First-principles data

HSEsol run on (10-10) Ge5Si surface (space group P-62m, No. 189), 11.9-Å-thick slab passivated with hydrogen finished: ionization potential (IP) = 4.7 eV
HSE12 run on (100) Cd2MgSSe2 surface (space group Imm2, No. 44), film thickness 12.6 Å finished: ionization potential (IP) = 6.8 eV
LDA run on (100) SnKH surface (space group Ama2, No. 40), film thickness 14.0 Å finished: ionization potential (IP) = 3.1 eV
HISS run on silver tetrathioarsenate (Ag3AsS4) (space group Pmn21, No. 31), (100) face, film thickness 7.7 Å finished: ionization potential (IP) = 6.9 eV
vdW-DF-cx run on (010) Bi2ScS4Cl surface (space group C2/m, No. 12), film thickness 9.8 Å finished: ionization potential (IP) = 5.6 eV
HSE12s run on orthorhombic BeSiN2 (space group Pna21), (010) surface, 8.6 Å film finished: ionization potential (IP) = 7.3 eV
MS-PBEl run on GeSSe, two-dimensional crystal (remark: doubtful) finished: ionization potential (IP) = 4.7 eV
HSE06 run on (11-20) AuSrP surface (space group P-6m2, No. 187), film thickness 8.5 Å finished: ionization potential (IP) = 3.6 eV
sX-LDA run on magnesium metatitanate (MgTiO3) (space group P-1, No. 2), (010) face, film thickness 9.7 Å finished: ionization potential (IP) = 8.7 eV
HSE06 run on (100) B5N4P surface (space group I-4, No. 82), film thickness 9.0 Å finished: ionization potential (IP) = 5.8 eV
rev-vdW-DF2 run on Pt2S3Se (space group C2/m, No. 12), two-dimensional crystal, layer count 1 finished: ionization potential (IP) = 6.3 eV
HSEsol run on (010) AuBaSbTe3 surface (space group P21/m, No. 11), film thickness 6.7 Å finished: ionization potential (IP) = 4.6 eV
r²SCAN run on (100) B-type lutetium(III) oxide surface, film thickness 11.2 Å finished: ionization potential (IP) = 5.5 eV
SCAN run on (110) chalcopyrite silver indium diselenide surface, film thickness 8.6 Å finished: ionization potential (IP) = 5.9 eV
rVV10 run on GeS (space group P63mc), sheet, 1 layer (remark: doubtful) finished: ionization potential (IP) = 6.7 eV [expt.: GeS (orthorhombic (GeS-type, Pnma)): ionisation energy = 5.7 eV (photoemission)]
PBEsol run on WMoSeTe3, neutral Te vacancy (site 1 of 3) in a sheet, 36-atom cell (remark: doubtful) finished: ionization potential (IP) = 5.0 eV